formula; symmetry; system; method; remark; result; experimental value
LiLaZn₄Ge₄; P4mm; fixed LiLaAu₄Ge₄ cell; PBE; -; electronic density of states near the Fermi level (within about 0.2 eV) 0.216 states/eV per atom; -
Ga₅AlP₆; P3m1; +0.5% equibiaxial strain in (0001); PBE; -; calculated minimum direct energy gap 1.286 eV; -
antifluorite Mg2Ge; Fm-3m; at 2 GPa; PBE; -; mean atomic volume 22.1 Å^3/atom; -
La₂CuZrS₆; Fm-3m; fixed La₂CuTiS₆ cell; PBE; -; electronic density of states near the Fermi level (within about 0.2 eV) 0.271 states/eV per atom; -
TaW₄CN₄; P-6m2; +3% equibiaxial strain in (0001); PBE; -; "ΔE vs. the undeformed cell 37.37 meV/atom; average in-plane normal stress (+ tensile, − compressive) 18.37 GPa"; -
MgGaAlSe₄; I-4; -; r2SCAN; -; calculated band gap 2.93 eV; -
β-tridymite silica; -; uniaxial strain ε = +1.2% along [11-20]; PET-OMAD-S (machine-learned potential); -; mean atomic volume 17.2 Å^3/atom; unstrained SiO2 (P63/mmc): volume = 15.23 Å³/atom (diffraction)
beta-lithium arsenate; -; -; r2SCAN; doubtful: it includes the strain energy of another functional's geometry; formation energy -2.13 eV per atom; formation enthalpy = -1702.4 kJ/mol (298 K)
Ca₃Ga; Fm-3m; fixed Sr₃Ga cell; PBEsol; -; "electronic density of states near the Fermi level (within about 0.2 eV) 0.771 states/eV per atom; Fermi velocity averaged over the Fermi surface 4.318 10⁵ m/s"; -
Mg₃SeTe₂; P3m1; -1% equibiaxial strain in (0001); GW (G0W0 from PBE); -; calculated minimum direct energy gap 3.061 eV; -
BiVS₄; P-6m2; uniaxial strain ε = +1.6% along [11-20]; PBE+D3(BJ); -; calculated band gap 0.00 eV; -
R8 germanium; -; -; GFN1-xTB (tight binding); -; "electronic density of states near the Fermi level (within about 0.2 eV) 0.094 states/eV per atom; VRH shear modulus G 34.33 GPa; Hill Young's modulus E_H 86.44 GPa; ΔE (vs. P43212 phase) -3.91 meV/atom; isotropic Poisson ratio (VRH) 0.259; empirically estimated Vickers hardness 5.183 GPa"; Ge (Fd-3m): shear modulus = 54.6 GPa, Young's modulus = 141 GPa (orientation average), Poisson's ratio = 0.28, microindentation hardness = 800 kgf/mm² (single crystal)
SnSi₅Ge₆; Pm; -; GFN1-xTB (tight binding); -; mean atomic volume 23.8 Å^3/atom; -
AgReO4; I41/a; -; PBEsol; -; mean atomic volume 13.5 Å^3/atom; volume = 14.18 Å³/atom (297 K, diffraction)
Ga₂BiAlO₆; Cm; -; PBEsol; -; mean atomic volume 11.9 Å^3/atom; -
ordered In₀.₂₅Ga₀.₇₅P; Cm; -; revPBE; -; calculated band gap 0.90 eV; -
TlInS₂ (thallium indium disulfide); R-3m; -; r2SCAN; -; "ρ 6.559 g/cm^3; average distance from each atom to its closest neighbor 2.795 angstrom; cell parameter a 3.872 angstrom; c lattice constant 22.43 angstrom; ⟨d_NN⟩ (In site, 6-fold coordination) 2.657 angstrom"; a = 3.819, c = 22.227 Å (diffraction)
stannite CuZn₂GaS₄; -; uniaxial strain ε = -1.5% along [001]; LDA; -; mean atomic volume 18.2 Å^3/atom; unstrained CuZn2GaS4 (I-42m): volume = 19.03 Å³/atom (299 K, diffraction)
Li₆MgF₈; Fm-3m; -1% equibiaxial strain in (110); PBEsol; -; mean atomic volume 8.9 Å^3/atom; -
AlBiFe₂O₆; R3; uniaxial strain ε = -1.5% along [0001]; PET-OMat-S (machine-learned potential); -; mean atomic volume 11.3 Å^3/atom; -
MgSnBr₆; -; sheet; PBE+D3(BJ); doubtful; directionally averaged hole effective mass (harmonic mean) 1.083 m0; -
AgAl₃; P4/mmm; -3% equibiaxial strain in (001), other strain components zero; PBE; -; "average distance from each atom to its closest neighbor 2.802 angstrom; minimum distance from Al to its nearest neighbors 2.802 angstrom; maximum first-shell Al–neighbour separation r_max 2.830 angstrom"; -
Ca₃ZnO₄; P-6m2; -; r2SCAN; -; mean atomic volume 15.3 Å^3/atom; -
rhombohedral BTO; -; -1.6% equibiaxial strain in (10-10); WC; -; mean atomic volume 12.5 Å^3/atom; unstrained BaTiO3 (R3m): volume = 12.83 Å³/atom (diffraction)